## Ta5AlSb2 [I4/mcm, #140]
DFT-PBEsol results
mass per unit volume: 13.67 g/cc
decomposition energy (negative if stable): 50 meV/atom
DOS(E_F): 0.40 per eV per atom

## Ga2SnTe [I-42d, #122]
r²SCAN+rVV10 results
mass per unit volume: 5.43 g/cc
decomposition energy (negative if stable): 41 meV/atom
cohesive energy: 3.18 eV/atom

## LiInO2 [Pna21]
DFT-HSE06 results
calculated minimum direct band gap: 3.19 eV
calculated band gap in the presence of spin-orbit coupling: 3.18 eV
measured: LiInO2 (I41/amd): optical gap = 4.0 eV (from a Tauc plot, at an unstated temperature, by diffuse reflectance, on a powder)

## Zr2Te [Pnma]
DFT-r2SCAN results
cell volume per atom: 23.0 Å3/atom

## Pt5SiSb [P4/mmm]
DFT-r2SCAN results
remark: with spin-orbit coupling
decomposition energy (negative if stable): 57 meV/atom

## ZrSnO4 [I41md, #109]
DFT-r2SCAN results
E_f: -2.74 eV/atom

## Cu2TiO3 [Pmmn]
r²SCAN+U, of the electrons alone, at long wavelengths results
birefringence: 0.209
refractive index: 2.434

## AgAs2 [Pca21, #29]
strained cells' stresses (r²SCAN) results
longitudinal modulus used as AMSET input: 83 GPa